Simulation summary

crystal	symmetry	case	theory	remark	volume [Å³/atom]	experiment
InO$_{4}$V	#88	-	PET-MAD-S 1.6 (machine-learned potential)	-	11.0	InO4V (Cmcm): volume 13.53 Å³/atom (diffraction)
Cd$_{3}$Se$_{4}$Zn	#156	-	Stillinger-Weber (force field)	-	26.3	-
cubic perovskite Br$_{3}$CsGe	-	-	DFT-LDA	-	31.5	-
δ-AuSn	#194	uniaxial strain ε = +1% along [1-100]	PET-OMAD-S (machine-learned potential)	-	22.5	unstrained AuSn (P63/mmc): volume 22.35 Å³/atom (diffraction)
GeO$_{4}$Si	#82	uniaxial strain ε = +1% along [001]	PET-OMat-S (machine-learned potential)	-	16.0	-
B$_{2}$CoW$_{2}$	#71	4 GPa	PET-MAD-S 1.6 (machine-learned potential)	-	10.0	B2CoW2 (Immm) at ambient pressure: volume 10.26 Å³/atom (diffraction)
LiNbO3	Pm-3m	-	r²SCAN	-	12.2	LiNbO3 (R3c): volume 10.62 Å³/atom (300 K, diffraction)
Fe$_{3}$O$_{6}$Ti	#146	-	GGA-PBE	-	10.4	-
O$_{5}$TaV	#63	-	PBE+U	-	16.3	O5TaV (Pnma): volume 16.19 Å³/atom (diffraction)
Al$_{4}$SSe$_{2}$Te	#156	-	PBE+D3	-	25.8	-
HgNiPb$_{4}$	#97	-	PET-OMat-S (machine-learned potential)	-	26.3	-
CSi	#194	-	r²SCAN+D3(BJ)	-	16.2	CSi (24-layer polytype, R3m): volume 10.37 Å³/atom (diffraction)
Hg11Ga4P4Cl16	C2/m	-1% uniaxial strain along [001]	PET-OMAD-S (machine-learned potential)	-	29.5	unstrained Hg11Ga4P4Cl16 (C2/m): volume 29.07 Å³/atom (293 K, diffraction)
AuCdLiSn	#216	-	GGA-PBEsol	-	18.8	-
AlFe$_{2}$W	#225	-	r²SCAN	not the ground state	12.2	-
MoO$_{6}$W	#103	uniaxial strain ε = -1.5% along [001]	SevenNet-0 (machine-learned potential)	-	14.3	-